{"compound": "NiAuY", "space_group": "Imma", "system": "at the lattice parameters of YPtNi", "method": "r2SCAN+rVV10", "computed E_gap [eV]": 0.00}
{"compound": "kagome-staircase nickel orthovanadate", "method": "DD-r2SCANH", "computed E_gap [eV]": 3.46, "expt.": "band gap = 2.29 eV (Kagome staircase, single crystal, 300 K, optical absorption)"}
{"compound": "Zr₆CN₅", "space_group": "P3̄1m", "system": "at the lattice parameters of Nb₆CN₅", "method": "DFT-HSE06", "computed E_gap [eV]": 0.00}
{"compound": "Al₂Mo", "space_group": "P4/mmm", "method": "rev-vdW-DF2", "computed E_gap [eV]": 0.00, "expt.": "Al2Mo (phase not stated): band gap = 0 eV (metallic, no gap)"}